formula & symmetry & system & measured & functional & remark & result \\
\hline
B2 ScRu & Pm$\bar{3}$m & P = 6 GPa & ScRu (Pm-3m) at ambient pressure: volume = 16.43 Å³/atom (diffraction) & SevenNet-0 (machine-learned potential) & - & volume 16.0 Å³ per atom \\
ordered In$_{0.75}$Al$_{0.25}$P & Amm2 & - & - & PBE+D3(BJ) & doubtful: it includes the strain energy of another functional's geometry & E$_{f}$ -0.28 eV atom⁻¹ \\
gallium(II) telluride & - & 2D slab & - & LDA & - & ionization potential 5.46 eV \\
CrWVO6 & P-421m & - & - & PBEsol & - & E$_{f}$ -2.22 eV atom⁻¹ \\
AgGaSn & I4mm & biaxially strained by -1% in the (001) plane & - & LDA & - & DOS within ~0.2 eV of E$_{F}$ 0.415 states/eV per atom \\
Cd2V3NiO8 & P-1 & - & - & r2SCAN & - & total magnetic moment per atom 0.50 μB per atom \\
CoPdSi$_{2}$ & P2$_{1}$ & biaxially strained by +1% in the (001) plane & - & SevenNet-0 (machine-learned potential) & - & strain energy 1.329 meV per atom; mean in-plane stress σ$_{∥}$ (positive = tensile) 1.687 GPa \\
KBiSn2O6 & P4/mmm & - & - & r2SCAN & - & CBM effective mass 0.38 m_0 \\
KAgAlF$_{5}$ & Pmmm & - & - & PBEsol & doubtful & harmonic mean of the directional hole effective masses 4.845 m_0 \\
MoSeTe & - & 2D slab & - & PBE & - & calculated band gap 1.21 eV \\
ordered Hf$_{0.5}$Ti$_{0.5}$N & P$\bar{6}$m2 & constrained to the HfZrN$_{2}$ lattice & - & PBE & doubtful & ⟨v$_{F}$⟩ 3.503 10⁵ m/s \\
Mn6CuAl & P4/mmm & - & - & MACE-MPA-0 (machine-learned potential) & - & E$_{f}$ 0.02 eV atom⁻¹ \\
α′-CoFe & - & biaxially strained by +1% in the (001) plane & unstrained CoFe (Pm-3m): volume = 11.66 Å³/atom (diffraction) & SevenNet-l3i5 (machine-learned potential) & - & volume 11.5 Å³ per atom \\
ordered Mg$_{0.25}$Cd$_{0.5}$Zn$_{0.25}$S & P3m1 & P3m1 chemical order, 20% hetero-pairs & - & PBEsol & - & volume 22.7 Å³ per atom \\
Sr$_{2}$PbSnO$_{6}$ & P4/mmm & - & - & PBE & doubtful & DOS within ~0.2 eV of E$_{F}$ 0.026 states/eV per atom \\
MgHg$_{2}$S$_{2}$Se & P3m1 & - & - & PBE & doubtful: the gap is so narrow that the bands may be crossed or inverted & calculated lowest direct bandgap 0.030 eV \\